formula; space group; system; method; remark; top zone-centre optical mode [cm^-1]; measured
B1 aluminum nitride; -; under 3 GPa; PW91; without LO-TO splitting; 454; AlN (F-43m): highest zone-centre phonon = 646 cm⁻¹ (film, infrared spectroscopic ellipsometry)
silicon carbide; Pnnm; -; GFN1-xTB (tight binding); without LO-TO splitting; 852; SiC (3C (zinc blende), F-43m): highest zone-centre phonon = 797.5 cm⁻¹ (292 K, FTIR reflectance)
NbGa2; P6/mmm; -; PBEsol; without LO-TO splitting; 217; -
potassium bismuth tin oxide (KBiSn2O6); Amm2; -; SevenNet-l3i5 (machine-learned potential); without LO-TO splitting; 709; -
1T-hafnium disulfide; P-3m1; biaxial ε∥ = -1.2%, (0001) plane; PBE+D3(BJ); without LO-TO splitting; 340; unstrained HfS2 (1T, P-3m1): highest zone-centre phonon = 340.2 cm⁻¹ (300 K, Raman scattering)
LiAg2Al; P4/mmm; +0.5% biaxial strain in the (001) plane; PBE; without LO-TO splitting; 352; -
AuSbS2; P4mm; -1.2% [110] uniaxial strain; PBE+D3(BJ); without LO-TO splitting; 330; -
Na2PtO2; Immm; -; PET-OMAD-S (machine-learned potential); without LO-TO splitting; 540; -